Y2C (R-3m), at 6 GPa by r2SCAN => mean atomic volume 21 Å³ per atom [experimental value: Y2C (R-3m) at ambient pressure: volume 22.71 Å³/atom (diffraction)]
LiGa2Sn (Fm-3m) by PET-OMat-S (machine-learned potential) => lowest q = 0 optical phonon frequency ν_opt (minus sign if imaginary) 83.78 cm^-1
LuH₂ (Fm3̄m), same cell size and shape as ScH₂ by PBEsol => resistivity ρ at 300 K 9 μΩ cm [experimental value: unstrained LuH2 (cubic fluorite, Fm-3m): resistivity 9.3 μΩ cm (295 K, four-probe resistivity)]
BaFBr (P4/nmm), on the lattice of BaFCl by HSE06@PBE => calculated electronic band gap 5.8 eV [experimental value: unstrained BaFBr (P4/nmm): band gap 8.3 eV (excitation spectrum threshold)]
purple gold (Al₂Au), (001)-plane biaxial strain: +2%, cell clamped out of plane by PBEsol => resistivity ρ at 300 K 6 μΩ cm [experimental value: unstrained Al2Au (Fm-3m): resistivity 8 μΩ cm]
B2 AgMg (Pm3̄m) by LDA (remark: without LO-TO splitting) => ω_max(Γ) 224 cm^-1
Al₂CuRu (P4/mmm) by PET-OMat-S (machine-learned potential) => mean atomic volume 13 Å³ per atom
wurtzite ZnO (P63mc), +2.25% uniaxial strain along [0001], other dimensions held by GW (G0W0@PBE) => calculated min. direct gap 1.739 eV [experimental value: unstrained ZnO (P63mc): band gap 3.44 eV (0 K, direct)]
WPtGe2 (Fm-3m) by r2SCAN => compression modulus 199 GPa
α-GeTe, biaxial ε∥ = -1.2%, (0001) plane by PBEsol => mean atomic volume 26 Å³ per atom [experimental value: unstrained GeTe (Fm-3m): volume 27.27 Å³/atom (diffraction)]
Co₂RhNb (P4/mmm) by PBEsol => ΔHf -0.3 eV per atom
Ag₃LaB₂ (P6/mmm) by PBEsol => product of resistivity and electron mean free path in the ab plane 12.43 10⁻¹⁶ Ω m², bulk resistivity × MFP, c direction 8.199 10⁻¹⁶ Ω m², νH 0.311, longitudinal wave velocity of the polycrystalline aggregate 4.857 km/s, transverse sound velocity vt of the polycrystalline aggregate 2.542 km/s, Debye temperature derived from elastic moduli 339.5 K
cubic BAs (F4̄3m), ε_[111] = +3.6%, uniaxial by PET-MAD-S 1.6 (machine-learned potential) => mean atomic volume 14 Å³ per atom [experimental value: unstrained BAs (F-43m): volume 13.63 Å³/atom (diffraction)]
BN (Fmm2), biaxial ε∥ = -1%, (010) plane by HSE06 => calculated min. direct gap 5.990 eV [experimental value: BN (hexagonal layered, P63/mmc): smallest direct gap 6.36 eV (film, 300 K, photocurrent excitation spectroscopy)]
Be3HgS4 (P-43m) by PBEsol => longitudinal wave velocity of the polycrystalline aggregate 5.607 km/s, transverse sound velocity vt of the polycrystalline aggregate 3.002 km/s, Debye temperature derived from elastic moduli 390.6 K
antifluorite Na₂Se, at a pressure of 2 GPa by PBEsol (remark: doubtful) => hole conductivity effective mass (directional harmonic mean) 0.728 m0
MoGeC2 (R3m) by PET-MAD-S 1.6 (machine-learned potential) => GH 86.32 GPa, E_VRH 223.6 GPa, elastic stiffness coefficient c11 300.5 GPa, elastic stiffness coefficient c12 84.85 GPa, elastic stiffness coefficient c13 131.5 GPa, elastic stiffness coefficient c33 360.0 GPa
B2 MgY (Pm3̄m) by PBEsol => DOS within ~0.2 eV of EF 1.240 states/eV per atom, Fermi-surface average of vF 2.918 10⁵ m/s, Drude plasma energy ħω_p averaged over directions 3.784 eV, direction-averaged ρλ 11.17 10⁻¹⁶ Ω m²
InAlZnSe₄ (I4̄) by rev-vdW-DF2 => hole conductivity effective mass (directional harmonic mean) 0.307 m0, ΔE_mix vs. I4̄ ZnIn₂Se₄ and I4̄ ZnAl₂Se₄ 0.636 meV per atom
BiMg₃As (C2/m) by PBEsol (remark: doubtful: the gap is so narrow that the bands may be inverted) => average electron effective mass 0.03 m0
hcp Re (P6₃/mmc) by PBEsol (remark: without LO-TO splitting) => ω_max(Γ) 115 cm^-1
rock-salt NaBr (Fm-3m) by PBEsol => νH 0.263, longitudinal wave velocity of the polycrystalline aggregate 3.395 km/s, transverse sound velocity vt of the polycrystalline aggregate 1.927 km/s, Debye temperature derived from elastic moduli 215.1 K [experimental value: Poisson's ratio 0.25 (polycrystal, 298 K), longitudinal speed of sound 3.28 km/s (at 298 K), transverse speed of sound 1.885 km/s (298 K), Debye temperature 225 K (measured at about half the Debye temperature)]
Ru₂YGe₂ (I4/mmm) by PET-OMAD-S (machine-learned potential) => elastic stiffness coefficient c44 53.94 GPa, νH 0.318, longitudinal wave velocity of the polycrystalline aggregate 5.015 km/s, transverse sound velocity vt of the polycrystalline aggregate 2.591 km/s, Debye temperature derived from elastic moduli 334.1 K
B2 PdMg, biaxial ε∥ = -1%, (001) plane by PBEsol => bulk resistivity × MFP, c direction 8.312 10⁻¹⁶ Ω m², direction-averaged in-plane stress σip (positive for tension) 1.498 GPa
ZnSr₂N₂ (I4/mmm) by PBEsol => mass density 4.794 g/cm^3, mean nearest-neighbour distance 2.102 angstrom, unit-cell edge length a 3.826 angstrom, c lattice constant 12.71 angstrom, average nearest-neighbor distance at the 5-coordinate Sr site 2.673 angstrom [experimental value: a = 3.857, c = 12.935 Å (diffraction)]
rock-salt CaO (Fm-3m), +3% uniaxial strain along [001], other dimensions held by HSE06@PBE => calculated min. direct gap 6.004 eV [experimental value: unstrained CaO (NaCl structure, Fm-3m): smallest direct gap 6.88 eV (2 K, at X)]
AlB2-type ScB₂ by r2SCAN => DOS within ~0.2 eV of EF 0.281 states/eV per atom, Fermi-surface average of vF 6.309 10⁵ m/s, Drude plasma energy ħω_p averaged over directions 5.576 eV, free-carrier plasma energy in the ab plane 5.694 eV, ħω_p,c 5.332 eV, direction-averaged ρλ 10.57 10⁻¹⁶ Ω m²
rhombohedral Sb, (0001)-plane biaxial strain: +2%, cell clamped out of plane by vdW-DF-cx => calculated electronic band gap 0.0 eV [experimental value: unstrained Sb (amorphous): band gap 0.1 eV]
Ti₂CSn MAX phase, ε_[0001] = -1%, uniaxial by LDA => mean atomic volume 14 Å³ per atom
SnZnPt₆ (Fm3̄m) by PET-OMAD-S (machine-learned potential) => GH 70.55 GPa, E_VRH 191.4 GPa, maximum zone-centre vibrational frequency of the computational cell 199.5 cm^-1, ΔE_mix vs. Pm3̄m Pt₃Sn and Pm3̄m Pt₃Zn -6.392 meV per atom, νH 0.357, longitudinal wave velocity of the polycrystalline aggregate 4.147 km/s
α-Ca, biaxial ε∥ = +1%, (111) plane by PET-OMat-S (machine-learned potential) => energy relative to the unstrained structure 1.040 meV per atom, direction-averaged in-plane stress σip (positive for tension) 0.385 GPa
InNaSe₂ (R3̄m), biaxial ε∥ = -1.2%, (0001) plane by PBEsol => mean atomic volume 23 Å³ per atom [experimental value: unstrained InNaSe2 (R-3m): volume 23.79 Å³/atom (diffraction)]